Computed values

We ran r²SCAN, without spin-orbit coupling, over all directions on KBiP2S6 (P21) and found that its CBM effective mass is 4.96 mₑ.
We ran r²SCAN, without spin-orbit coupling, over all directions on AgAsS2 (R-3) and found that its CBM effective mass is 1.64 mₑ.
We ran r²SCAN, without spin-orbit coupling, over all directions on clinopyroxene MgGeO3 (C2/c) and found that its CBM effective mass is 0.39 mₑ.
We ran HSE06 with spin-orbit coupling where it matters, over all directions on ordered Cd0.25Zn0.75O (P3m1) and found that its CBM effective mass is 0.25 mₑ.
When Bi2GeTe4 (R-3m) is calculated with r²SCAN, over all directions, the CBM effective mass is 0.17 mₑ.
We ran HSE06 with spin-orbit coupling where it matters, over all directions on Mg2Ge3O8 (C2/m) and found that its CBM effective mass is 0.35 mₑ.
When BaSb2O6 (P-31m) is calculated with r²SCAN, without spin-orbit coupling, over all directions, the CBM effective mass is 0.45 mₑ.
When MgZnO2 (P3m1) is calculated with r²SCAN, without spin-orbit coupling, over all directions, the CBM effective mass is 0.29 mₑ.
We ran HSE06 with spin-orbit coupling where it matters, over all directions on CaThN2 (R-3m) and found that its CBM effective mass is 0.45 mₑ.
When epsilon-Ag2V4O11 is calculated with HSE06 with spin-orbit coupling where it matters, the CBM effective mass is 1.72 mₑ.
We ran HSE06 with spin-orbit coupling where it matters, over all directions on Ga2AlN3 (Imm2) and found that its CBM effective mass is 0.25 mₑ.
When BaSn3O4 (P-62c) is calculated with HSE06 with spin-orbit coupling where it matters, over all directions, the CBM effective mass is 0.61 mₑ.
When Al4GeC4 (P63mc) is calculated with r²SCAN, without spin-orbit coupling, over all directions, the CBM effective mass is 0.31 mₑ.
When SrTm2S4 (Pnma) is calculated with r²SCAN, without spin-orbit coupling, over all directions, the CBM effective mass is 0.50 mₑ.
When LiTl3O2 (C2/m) is calculated with r²SCAN, over all directions, the CBM effective mass is 0.44 mₑ.
We ran HSE06 with spin-orbit coupling where it matters, over all directions on wurtzite GaN (P63mc) and found that its CBM effective mass is 0.21 mₑ. Experimentally, it has an electron mass of 0.2 m_e (wurtzite).